Ti₂NbRh₂Al₅ (P4/mbm); r2SCAN; absorption cross section per unit volume of a small sphere in water from 400 to 700 nm: 14 μm²/μm³; absorption cross section per unit volume of a small sphere in water from 700 to 1350 nm: 4.2 μm²/μm³
La₈Ga₂Ge (C2/m); r2SCAN; real part ε_1 of the complex permittivity for 633 nm light: -6.6; ε″(633 nm): 26
CuSn₂TeS₃ (R3̄m); HSE06; computed E_g^dir: 1.00 eV; bandgap calculated with spin–orbit coupling (SOC): 0.46 eV; computed E_g^dir (with SOC): 0.96 eV
KTlTiF₆ (P312); r²SCAN shifted to the HSE06 gap; ordinary refractive index at 589 nm: 1.59; refractive index along the c axis at 589 nm: 1.58
Rb₄Au₂IBr (P2/m); r²SCAN+rVV10; energy above the convex hull: 67 meV per atom; cohesive energy (E_coh): 2.72 eV per atom; density ρ: 4.61 g cm⁻³; spin-orbit-corrected formation energy per atom: -0.949 eV per atom
SrCaGaGeN (P21/m); r2SCAN; single-crystal elastic constant C44: 34.9 GPa; single-crystal elastic constant C55: 35.8 GPa; single-crystal elastic constant C66: 34.9 GPa; single-crystal elastic constant C15: 5.2 GPa; single-crystal elastic constant C25: 5.4 GPa; single-crystal elastic constant C35: 10.7 GPa
Sc₆Mg₂CS (Fm3̄m); r2SCAN; Sc 3d orbital occupancy per atom: 1.9; DOS-weighted average of E − E_F over occupied Sc 3d states: -1.36 eV; C 2p orbital occupancy per atom: 3.5; DOS-weighted average of E − E_F over occupied C 2p states: -2.92 eV; S 3p orbital occupancy per atom: 4.7; DOS-weighted average of E − E_F over occupied S 3p states: -5.52 eV
PdZrTe₂ (P3m1); r²SCAN+rVV10; linear pressure coefficient of E_g: -70.2 meV/GPa; computed change in band gap per unit volumetric strain: 2.14 eV; computed direct-gap volume deformation potential a_V: 0.68 eV; B: 30.5 GPa
Nb₃V₈Sb (P3m1); r2SCAN; V/N: 15 Å3/atom
Fe₂(C₂O₄)(HPO₄)₂·2H₂O (P1̄); r²SCAN+U+rVV10; V/N: 10 Å3/atom [expt.: volume = 10.45 Å³/atom (293 K, diffraction)]
MgNiAs (Pnma); r2SCAN; real part ε_1 of the complex permittivity for 633 nm light: 8.3; ε″(633 nm): 9.5
SnGeSe₃ (P2₁/c); r²SCAN+rVV10; V_zz(Sn): -10.5 ×10²¹ V/m²; EFG asymmetry parameter η at the Sn site: 0.26; V_zz(Ge): 2.58 ×10²¹ V/m²; EFG asymmetry parameter η at the Ge site: 0.60; magnitude of e²qQ/h at the Ge site: 12.2 MHz; maximum germanium nuclear quadrupole resonance (NQR) frequency: 1.98 MHz
C₁₂H₂₄Br₂FeN₂₄O₆ (P1̄); r²SCAN+rVV10; Fe 3d orbital occupancy per atom: 6.5; centroid of the occupied Fe 3d PDOS (E_VBM = 0): -0.90 eV; C 2p orbital occupancy per atom: 2.2; centroid of the occupied C 2p PDOS (E_VBM = 0): -6.68 eV; O 2p orbital occupancy per atom: 5.0; centroid of the occupied O 2p PDOS (E_VBM = 0): -5.49 eV
YMg8Ag4 (I4/mmm); r2SCAN; yttrium 4d density of states at the Fermi energy per eV per yttrium atom: 1.84; silver 4d density of states at the Fermi energy per eV per silver atom: 0.041
Ta₃NbMn₂ (P4/mmm); r2SCAN; imaginary part of the interband dielectric function at 0.5 eV: 35; imaginary part of the interband dielectric function at 0.75 eV: 22; imaginary part of the interband dielectric function at 1 eV: 32; imaginary part of the interband dielectric function at 1.25 eV: 47; imaginary part of the interband dielectric function at 1.5 eV: 35; imaginary part of the interband dielectric function at 2 eV: 28
Mg₈InGa₂ (C2/m); r2SCAN; plasma frequency: 5.47 eV; √⟨v_F²⟩: 8.40 ×10⁵ m/s; ρ_0 × λ: 14.6 ×10⁻¹⁶ Ω m²; smallest intraband plasma frequency: 5.27 eV; max. plasma freq.: 5.59 eV; ρλ along the most favorable axis: 13.9 ×10⁻¹⁶ Ω m²